At the r2SCAN+rVV10 level, ordered ZnSe$_{0.25}$S$_{0.75}$ [R3m] shows a cell volume per atom of 20.1 Å3/atom. According to DFT (r2SCAN), NbCuAl [Amm2] has a cell volume per atom of 14.5 Å3/atom. According to r2SCAN+rVV10, AgZnInSe$_3$ [Cm] has a cell volume per atom of 25.8 Å3/atom. At the DFT (r2SCAN) level, Hf$_3$SnO [Cmcm] shows a cell volume per atom of 17.4 Å3/atom. At the DFT (r2SCAN) level, La$_2$Cu$_2$Sn [P4/mbm] shows a cell volume per atom of 23.8 Å3/atom. At the DFT (r2SCAN) level, lanthanum beryllate (La$_2$Be$_2$O$_5$) [C2/c] shows a cell volume per atom of 11.4 Å3/atom. At the r2SCAN+U level, NaNi2IO6 [R-3] shows a cell volume per atom of 12.9 Å3/atom. According to DFT (r2SCAN), InGa2N3 [Cmc21] has a cell volume per atom of 12.6 Å3/atom. According to DFT (r2SCAN), InTe [Pm-3m] has a cell volume per atom of 28.7 Å3/atom. As measured, InTe (Fm-3m) has a volume of 29.22 Å³/atom (diffraction). According to r2SCAN+rVV10, cesium silver antimony bromide double perovskite has a cell volume per atom of 34.5 Å3/atom. According to DFT (r2SCAN), In$_2$Te$_2$S [Imm2] has a cell volume per atom of 34.1 Å3/atom. According to DFT (r2SCAN), Ta$_4$BS$_5$ [C2/m] has a cell volume per atom of 17.6 Å3/atom. At the DFT (r2SCAN) level, Hf$_3$MnCo$_8$ [R3m] shows a cell volume per atom of 13.2 Å3/atom. At the DFT (r2SCAN) level, beta-MoB [Cmcm] shows a cell volume per atom of 10.3 Å3/atom. In the lab, MoB (I41/amd) shows a volume of 10.23 Å³/atom (diffraction). At the r2SCANh level, Li$_3$B$_3$As$_2$O$_9$ [P2$_1$/c] shows a cell volume per atom of 10.8 Å3/atom. According to DFT (r2SCAN), TaNi2 [I4/mmm] has a cell volume per atom of 12.9 Å3/atom. In experiments on TaNi2 (I4/mmm), the volume is 13.11 Å³/atom (diffraction).